DFT results

[GGA-PBEsol] tetragonal Fe2LuB2C [I4/mmm]: E_f = -0.40 eV per atom
[GGA-PBE] rhombohedral LuAP [R3c]: calculated minimum vertical band gap = 5.181 eV
[AM05] rhombohedral AlScN2 [R-3m]: harmonic mean of the directional hole effective masses = 0.477 m0
[GFN1-xTB (tight binding)] rock-salt lead selenide [Fm-3m], -2% uniaxial strain along [111]: cell volume per atom = 25.9 A^3/atom; vs experiment: unstrained PbSe (Fm-3m): volume = 28.71 Å³/atom (diffraction)
[MS2] anti-CdI2-type dititanium oxide: electronic DOS in a window of about ±0.2 eV centered on the Fermi energy = 0.338 states/eV per atom, average electron speed at the Fermi level = 4.085 10⁵ m/s
[r²SCAN] fluorite-type nickel disilicide: E_f = -0.35 eV per atom; vs experiment: formation enthalpy = -20.7 kcal/mol (CaF2 type)
[LDA] cubic cobalt [Fm-3m]: electronic DOS in a window of about ±0.2 eV centered on the Fermi energy = 1.224 states/eV per atom, average electron speed at the Fermi level = 3.555 10⁵ m/s, spin polarisation in the vicinity of the Fermi level = -72.76 %, highest spin magnetic moment among all atomic sites = 1.642 μB; vs experiment: Co (cubic close-packed (fcc), nanocrystalline, Fm-3m): ordered moment = 1.8 μB (film, 21.6 nm, for Co, 300 K, SQUID magnetometry)
[GGA-PBE] rhombohedral InHg [R-3m], -2.25% biaxial strain in the (0001) plane (remark: doubtful): strain energy Es = 2.780 meV/atom